Computed values

compound	symmetry	system	functional	remark	result	observed
Sb2Ga2YN5	I-4m2	-	PBEsol	-	mass per unit volume 5.949 g cm⁻³; average nearest-neighbor distance 2.103 angstrom; unit cell dimension a 3.489 angstrom; lattice constant c 24.86 angstrom; average distance d_avg from Sb to the 4 nearest atoms 2.236 angstrom	-
chromium tribromide	-	sheet	r²SCAN	-	valence band maximum below the vacuum level 6.9 eV	-
Cu3TeS3Cl	R3m	neutral vacant tellurium site, 32-atom cell, from the pure elements	PET-OMat-S (machine-learned potential)	-	formation enthalpy 1.7 eV	-
FeMn	P4/mmm	-	PBEsol	doubtful	formation energy 0.0 eV/atom	-
GeSiO4	P2_1	(001) face, 14.3 Å film	PBE	-	average nearest-neighbor distance 1.667 angstrom; separation of the film's two opposite outermost atomic planes 13.99 angstrom; minimum interatomic distance 1.634 angstrom	-
CaCu5-type Cu5La	-	-	SCAN	-	density of states within about 0.4 eV of the Fermi energy 0.581 states/eV per atom	-
GeC	P-6m2	sheet, 1 layer	AM05	doubtful: it includes the strain energy of another functional's geometry	formation energy 0.8 eV/atom	-
CaLiP	P-62m	(10-10) face, 6.0 Å film	HSE06@PBE	-	valence band maximum below the vacuum level 3.4 eV	-
Ge2N2O	Cmc2_1	(010) face, 5.8 Å film	PBE	-	CBM depth below vacuum 4.9 eV	-
GeSiSO3	P1	-	PBEsol	-	formation energy referenced to the I-4 phases of GeSiO4 and GeSiS4 39.90 meV/atom	-
YCBr	C2/m	sheet, 2 layers	optB86b-vdW	-	density of states within about 0.2 eV of the Fermi energy 0.267 states/eV per atom	-
Ni3PtSi4	Pm	-	PBEsol	-	density of states within about 0.4 eV of the Fermi energy 0.295 states/eV per atom	-
tetragonal hafnium oxide	-	(100) face, 5.3 Å film	MACE-MPA-0 (machine-learned potential)	-	γ_surf 1.6 J/m²	-
sodium antimonite	C2/c	neutral vacant antimony site, 32-atom cell	LDA	-	total spin magnetic moment of the cell 0.999 μB; maximum local spin moment 0.145 μB	-
SrBaF2Cl2	Imma	sulfur at the chlorine position (9-fold site), 1 in 8	PBE+D3	doubtful: it includes the strain energy of another functional's geometry	substitution energy 3.3 eV	-
NiPt2	-	(0001) film, about 13 Å thick ({111} on the underlying cubic axes)	LDA	-	magnetization M 0.5 μB per atom	-
alpha-quartz silica	-	nitrogen at the oxygen position, 5.56% N	optB88-vdW	-	total spin magnetic moment of the cell 1 μB; maximum local spin moment 0.540 μB	-
AlBN2	P-4m2	neutral B vacancy, 64-atom cell	WC	-	calculated largest E_g near the Fermi energy 2.756 eV; calculated energy gap between occupied and unoccupied states 0.161 eV	-
FeB-type titanium monosilicide	-	(100) face, 6.5 Å film	PBE	-	WF 2.6 eV	-
gallium phosphide	-	(10-10) film, about 10 Å thick, with As for the outermost P	PBE0@PBE	-	calculated band gap E_g 2.3 eV	-
AuLa	Cmcm	zirconium at the lanthanum position, 1 in 12	PBEsol	-	density of states within about 0.4 eV of the Fermi energy 0.847 states/eV per atom	-
Al2AsSb	P3m1	neutral vacant arsenic site, 36-atom cell, from the pure elements	r²SCAN+rVV10	doubtful: it includes the strain energy of another functional's geometry	formation enthalpy 4.1 eV	-
niobium carbide	P6_3/mmc	(0001) face, 6.7 Å film	RPBE	-	density of states within about 0.2 eV of the Fermi energy 0.323 states/eV per atom	-
wurtzite indium phosphide	P6_3mc	(10-10) face, 7.3 Å film	HSE06@PBE	-	valence band maximum below the vacuum level 5.6 eV	InP (phase not stated): ionisation energy = 5.69 eV (photothreshold)
α-germanium monosulfide	-	-	PBE0@PBE	-	calculated lowest direct bandgap 2.484 eV	smallest direct gap = 1.6 eV (single crystal, room-temperature absorption)
BiZnBa2Sb	Ima2	-	PBE	-	mass per unit volume 5.894 g cm⁻³; average nearest-neighbor distance 3.070 angstrom; unit cell dimension a 7.135 angstrom; b-axis lattice constant 14.43 angstrom; lattice constant c 7.341 angstrom; average distance d_avg from Bi to the 2 nearest atoms 2.887 angstrom	-
NiCo3Si8	Cmmm	neutral vacant cobalt site (site 1 of 2), 24-atom cell, from the pure elements	PBE	-	formation enthalpy 2.8 eV	-
Ta5Hf3C5	Cm	-	PBEsol	-	average volume per atom 13 Å³/atom	-
AlBNP	P3m1	-	PBEsol	doubtful: it includes the strain energy of another functional's geometry	formation energy -0.8 eV/atom	-
W4Ag2YLaO16	C2	-	PBEsol	-	electron effective mass m* 1.29 m_e	-
TiSn2S6	P-3m1	Zr substituting for Sn, 1 in 8	rev-vdW-DF2	-	substitution energy -2.9 eV	-
diamond cubic Si	Fd-3m	-	MACE-MPA-0 (machine-learned potential)	-	G_VRH 49.14 GPa; isotropic Young's modulus in the Voigt–Reuss–Hill (VRH) scheme 123.9 GPa; C11 127.3 GPa; C12 65.86 GPa; C44 67.30 GPa; Poisson's ratio (Voigt–Reuss–Hill average) 0.261	shear modulus = 65 GPa (single crystal, approximate), Young's modulus = 160 GPa (roughly), C11 = 165.77 GPa (diamond, 298 K, p-type, 410 ohm cm, ultrasound), C12 = 63.9 GPa (cubic, single crystal, 298 K), C44 = 80.36 GPa, Poisson's ratio = 0.22 (298 K)